Simulation summary

At the r2SCAN meta-GGA level, the (100) surface plane of cubic Ba2 Bi1 In1 O6 (Fm-3m, no. 225) shows a surface energy of 1.05 J/m².
According to HSE06+D3, BiInF8 (P-1) has a volume of 15.9 Å³ per atom.
According to r2SCAN+rVV10, rhombohedral In1 Se2 Y1 (R-3m, no. 166) has a volume of 28.1 Å³ per atom.
At the r2SCAN+rVV10 level, Cs3SiB11H2 (C2/m) shows a shear modulus of 27 GPa and a Young's modulus of 70 GPa.
According to r2SCAN meta-GGA, the (110) surface plane of tetragonal Al13 Ge2 Zr5 (I4/m, no. 87) has a work function of 3.85 eV.
At the r2SCAN meta-GGA level, triclinic Cu1 Ge8 N16 Zn7 (P1, no. 1) shows a bulk modulus of 185 GPa.
At the r2SCAN+rVV10 level, tetragonal As4 Mg1 (P4<sub>1</sub>2<sub>1</sub>2, no. 92) shows a volume of 23.1 Å³ per atom. In the lab, it shows a volume of 22.91 Å³/atom (diffraction).
At the HSE06+D3 level, CsK2Sb (P-3m1) shows a net moment of 0.00 μB per atom.
At the r2SCAN meta-GGA level, LaSc2O4 (Cmcm) shows a density of 5.46 g/cm³, an energy above competing phases of 71 meV/atom, a cohesive energy of 6.92 eV/atom and a states at Fermi level of 0.20 per eV per atom.
According to r2SCAN meta-GGA, the (100) surface of Fe2Pt3Al (P2/m) has a surface energy of 1.94 J/m².
According to r2SCAN+rVV10, cubic Cl9 In7 (Pa-3, no. 205) has a density of 4.26 g/cm³, an energy above competing phases of -13 meV/atom and a cohesive energy of 3.03 eV/atom.
According to r2SCAN meta-GGA, triclinic Cu2 Pb5 S7 Sr1 (P1, no. 1) has a static permittivity that screens a point charge of 79.2.
According to r2SCAN meta-GGA, Mn2Co2Ni2SnGe (Amm2) has a density of 8.60 g/cm³, an energy above competing phases of 79 meV/atom, a cohesive energy of 4.23 eV/atom and a states at Fermi level of 0.30 per eV per atom.
At the r2SCAN meta-GGA level, the (201) surface plane of orthorhombic B1 Cd2 O5 Tl1 (Pbam, no. 55) (remark: may be polar) shows a surface energy of 0.76 J/m².
At the r2SCAN meta-GGA level, trigonal Ba4 Ir2 O9 (P-3m1, no. 164) (remark: the magnetic order is undecided) shows a largest atomic moment of 0.80 μB, a magnetisation of 0.20 T, a size of the spin polarisation at Fermi level of 100 % and a lead of parallel spins over the best other order of 2 meV per magnetic atom.
At the r2SCAN+rVV10 level, Rb2Y6ThHf3O18 (P21/m) shows a net moment of 0.00 μB per atom.
At the r2SCAN meta-GGA level, rhombohedral Hf1 O12 V4 (R-3, no. 148) shows a density of 3.46 g/cm³, an energy above competing phases of 27 meV/atom and a cohesive energy of 6.19 eV/atom.
According to r2SCAN meta-GGA, rhombohedral Cu2 Ga9 Ir4 (R3, no. 146) has an energy of formation of -0.39 eV per atom.
According to r2SCAN meta-GGA, triclinic Ni2 Pt3 (P-1, no. 2) has a density of 17.03 g/cm³, an energy above competing phases of 40 meV/atom, a cohesive energy of 5.36 eV/atom and a states at Fermi level of 0.83 per eV per atom.
According to r2SCAN meta-GGA, the (210) surface plane of tetragonal B4 La1 W4 (P4<sub>2</sub>/n, no. 86) has a surface energy of 2.26 J/m².
At the the study of a defect (r2SCAN, against HSE06's band edges) level, a Si-for-P substitution (Si<sub>P</sub>) in orthorhombic Al1 In1 P2 (Pna2<sub>1</sub>, no. 33) shows a defect's formation energy in mid-gap, under the growth that favours it of 1.19 eV.
At the r2SCAN meta-GGA level, monoclinic Ag1 C4 Hf6 S4 (P2/m, no. 10) shows a shear modulus of 55 GPa and a Young's modulus of 140 GPa.
At the r2SCAN meta-GGA level, monoclinic Ag11 As3 Ga1 Gd1 Se16 (Cm, no. 8) (remark: the magnetic order is undecided) shows a largest atomic moment of 6.98 μB, a magnetisation of 0.10 T and a lead of parallel spins over the best other order of -2 meV per magnetic atom.
At the a hybrid's calculation of manganese's light (HSE06 ΔSCF on r2SCAN+U's structure, scaled to measurement) level, Pb3CdI8 (R-3m) shows an energy of Mn²⁺'s emission of 1.86 eV.
According to band alignment in G0W0 (on r2SCAN's bands), the (001) surface of Ca6(BrO)2(O2)5 (P-1) has an ionisation energy by G0W0 at the most stable face of 7.12 eV and an electron affinity by G0W0 at the most stable face of 2.67 eV.
At the r2SCAN meta-GGA level, a neutral vacant Hf site (Va<sub>Hf</sub>) in trigonal Hf4 Sc18 Zn41 (P3, no. 143) (μ_Hf at the Hf-rich limit) shows a defect formation energy of 0.64 eV.
According to HSE06 hybrid DFT, monoclinic H2 O6 S1 Ti1 (P2<sub>1</sub>/c, no. 14) has a calculated least direct gap of 5.19 eV.
At the r2SCAN meta-GGA level, triclinic O12 Sn4 Ti1 Zr3 (P1, no. 1) shows an energy of formation of -2.69 eV per atom.
At the evGW0 level, cubic spinel zinc orthogermanate shows a calculated band gap of 4.36 eV. In experiments on Zn2GeO4 (R-3), the band gap is 4.68 eV.
At the r2SCAN+rVV10 level, triclinic Hg3 Mg8 Mo1 Sb1 Te11 (P1, no. 1) shows a density of 4.99 g/cm³, an energy above competing phases of 159 meV/atom and a cohesive energy of 2.79 eV/atom.
At the r2SCAN+rVV10 level, the (010) surface plane of monoclinic Mg34 Si1 Te36 (Pm, no. 6) shows a surface energy of 0.46 J/m².
According to r2SCAN, against HSE06's band edges, a P-for-S substitution (P<sub>S</sub>) in rhombohedral Li4 S5 Zn3 (R3m, no. 160) has a defect's donor level, below the conduction-band bottom of 2.60 eV, a defect's deepest level, from the nearer band edge of 1.16 eV, a defect's acceptor level, above the valence-band top of 1.16 eV and a defect's classical barrier to capture of 1.11 eV.